When orthorhombic titanium niobium vanadium nitride Ti3Nb2VN6 (Amm2) (ε_biax = +3% in the (001) plane, all other strains zero) is calculated with PBE, the density of states N(E) averaged over approximately EF ± 0.4 eV is 0.505 states/eV per atom, the elastic strain energy is 36.25 meV/atom and the mean in-plane stress (negative in compression) is 18.55 GPa.
We ran MACE-MPA-0 (machine-learned potential) on 3C-silicon carbide and found that its total-energy difference E − E_Imm2 is -645.7 meV/atom.
When tetragonal cadmium copper phosphide Cd3Cu3P4 (P-42m) is calculated with r2SCAN, the density of states N(E) averaged over approximately EF ± 0.2 eV is 0.509 states/eV per atom.
When cubic platinum monogermanide (P2_13) is calculated with PBEsol, the ρ_calc is 13.84 g/cm^3, the mean NN distance is 2.566 Å, the a-axis lattice constant is 5.046 Å and the ⟨d⟩ from the Pt site to its 13 NNs is 2.941 Å.
When rutile titanium dioxide is calculated with r²SCAN0, the calculated energy gap is 4.51 eV. In the lab, it shows a band gap of 3.01 eV (rutile).
When triclinic yttrium indium gallium nitride YIn2Ga9N12 (P1) (biaxially strained by +3% in the (010) plane) is calculated with MACE-MPA-0 (machine-learned potential), the elastic strain energy is 17.40 meV/atom and the mean in-plane stress (negative in compression) is 6.984 GPa.
When TiWO5 (I4mm) is calculated with PET-OMAD-S (machine-learned potential), the average volume per atom is 17.4 Å³/atom.
We ran PBEsol on monoclinic lanthanum cobalt phosphide LaCoP3 (C2/m) and found that its magnetic moment per atom is 0.11 μB per atom.
When tetragonal lithium tantalum niobium oxide Li2TaNbO6 (P4/m) (at 20 gigapascals) is calculated with MS2, the calculated energy gap is 2.45 eV.
When Mn2PdCu3O6 (C2) is calculated with PBE+U, the maximum local spin moment is 4.010 Bohr magnetons.
When trigonal As2Ge2Te5 (P3m1) (29% unlike-species pairs, P3m1 ordering) is calculated with rev-vdW-DF2, the formation energy is -0.05 eV/atom.
We ran LDA on rock-salt gallium nitride (Fm-3m) and found that its average volume per atom is 9.3 Å³/atom. Measurements on GaN (P63mc) find a volume of 11.52 Å³/atom (diffraction).
When monoclinic scandium indium aluminum nitride Sc2InAlN4 (P2/m) (+0.75% strain applied along the [001] axis) is calculated with MACE-MPA-0 (machine-learned potential), the average volume per atom is 11.1 Å³/atom.
We ran PBE on rhombohedral Sb2SiZn (R3m) and found that its ΘD (elastic) is 209.6 K.
When tetragonal Ge2IrNi3Si2 (I4mm) (ε = -3% along [110], all other strain components zero) is calculated with PBE, the mean NN distance is 2.417 Å, the d_min(Si–first shell) is 2.435 Å and the first-shell Si bond distance (max.) is 2.467 Å.
When Ta2AsP (Imm2) is calculated with PBE, the density of states N(E) averaged over approximately EF ± 0.2 eV is 0.133 states/eV per atom.
We ran PBE on α-cristobalite silica (remark: doubtful: it includes the strain energy of another functional's geometry) and found that its total-energy difference E − E_C2221 is -1.18 meV/atom.
We ran PBEsol on monoclinic Ag2H2OS (Pm) and found that its mean first-shell distance at the Ag site is 2.735 Å.
When orthorhombic ordered Sn0.25Si0.75 (Fmm2) (biaxially strained by +1.5% in the (010) plane) is calculated with SevenNet-l3i5 (machine-learned potential), the elastic strain energy is 3.685 meV/atom and the mean in-plane stress (negative in compression) is 1.537 GPa.
We ran PBEsol on rock-salt mercury sulfide and found that its density of states N(E) averaged over approximately EF ± 0.2 eV is 0.484 states/eV per atom and its mean Fermi velocity ⟨vF⟩ is 5.360 10⁵ m/s.
When a two-dimensional crystal of germanium monosulfide (uniaxially strained by -0.75% along a shortest lattice vector) is calculated with PBE, the VBM depth below vacuum is 5.13 eV.
When CuAu-ordered Al0.5In0.5As is calculated with PBE, the electron effective mass is 0.06 m_e.
We ran SevenNet-0+D3(BJ) (machine-learned potential) on Au2ClBr (I41md) (-3.6% biaxial strain in the (001) plane) and found that its average volume per atom is 25.7 Å³/atom.
We ran PBEsol on monoclinic B5CZr6 (C2/m) and found that its ρ_calc is 6.028 g/cm^3, its mean NN distance is 2.370 Å, its a-axis lattice constant is 5.913 Å, its b-axis length is 10.22 Å, its lattice constant c is 5.926 Å and its β angle of the conventional unit cell is 109.3 degrees.